Calculated properties

We ran r²SCAN+rVV10 on BiAlO₄ (bismuth aluminum oxide) (Cmmm, No. 65) and found that its volume is 11 Å³/atom. We ran HSEsol on NaGe₁₀MoTe₈Se₄ (P3m1, No. 156) and found that its volume is 25 Å³/atom. We ran r²SCAN on Sc4GeP2Se (P4/mmm) and found that its volume is 20 Å³/atom. When Cs₂SnTe₄ (cesium tin telluride) (Pnma, No. 62) is calculated with GGA-PBEsol, the volume is 40 Å³/atom. When Be₃Al₂N₄ (beryllium aluminum nitride) (P6₃/mmc, No. 194) is calculated with HSE, the volume is 8 Å³/atom. We ran r²SCANh on ordered AgIn₀.₅Ga₀.₅O₂ (P-3m1, No. 164) and found that its volume is 13 Å³/atom. We ran r²SCAN+rVV10 on bismuth triiodide (Cmcm, No. 63) and found that its volume is 40 Å³/atom. As measured, BiI3 (R-3) has a volume of 42.23 Å³/atom (diffraction). We ran r²SCAN on BaLu₂O₄ (barium lutetium oxide) (Pnma, No. 62) and found that its volume is 15 Å³/atom. When MgB12H12 (R-3) is calculated with r²SCAN, the volume is 10 Å³/atom. We ran HSE06+D3 on Cu2SiSe2S (Cmc21) and found that its volume is 19 Å³/atom. We ran r²SCAN+U+rVV10 on Cu7Al2O10 (P-1) and found that its volume is 10 Å³/atom. We ran r²SCAN on Ti2Sb2O (P4/mmm) and found that its volume is 22 Å³/atom. We ran DFT-LDA on BaRb₂SiO₄ (C2/m, No. 12) and found that its volume is 18 Å³/atom. When LaCrO4 (I41/a) is calculated with r²SCAN+U, the volume is 13 Å³/atom. We ran optB86b-vdW on ruthenium tetroxide (C2/c, No. 15) and found that its volume is 15 Å³/atom. When Sc2VO5 (Cmc21) is calculated with r²SCAN+rVV10, the volume is 12 Å³/atom. When Sc2VO5 (I-4) is measured, the volume is 11.08 Å³/atom (296 K, diffraction). When the Ti-Ta-Pd compound Ti₆TaPd₉ (P4mm, No. 99) is calculated with r²SCAN, the volume is 16 Å³/atom. We ran PBE0 on boron oxide (Pbcn, No. 60) and found that its volume is 7 Å³/atom. When B2O3 (P3121) is measured, the volume is 9.05 Å³/atom (diffraction). When IrWO₆ (iridium tungsten oxide) (P2₁/c, No. 14) is calculated with r²SCAN, the volume is 13 Å³/atom. We ran r²SCAN on Ti₂CN (P4/nmm, No. 129) and found that its volume is 10 Å³/atom. When elpasolite CrNaK₂F₆ is calculated with r²SCAN+U, the volume is 14 Å³/atom. As measured, CrNaK2F6 (Fm-3m) has a volume of 14.17 Å³/atom (293 K, diffraction). When magnesium bromide (P-3m1, No. 164) is calculated with r²SCAN+rVV10, the volume is 26 Å³/atom. We ran DFT-LDA on Tc₄GeAs₆Te (Pm, No. 6) and found that its volume is 17 Å³/atom. We ran r²SCAN on the Cu-Au-Zn compound Cu₂AuZn₃ (Immm, No. 71) and found that its volume is 14 Å³/atom.